First-principles data

Q: What does MS-B86bl give for D019 Fe3Ga (biaxial ε∥ = -1.6%, (10-10) plane)?
A: The near-Fermi-level density of states (DOS, window half-width ≈ 0.2 eV) is 0.565 states/eV per atom, the spin polarisation in the vicinity of the Fermi level is -47.53 %, the maximum local spin moment is 2.328 μB, the E_strain is 5.933 meV atom⁻¹ and the mean in-plane stress σ∥ (positive = tensile) is -4.756 GPa.
Measurements on unstrained Fe3Ga (Fm-3m) find an ordered moment of 1.7 μB (for Fe).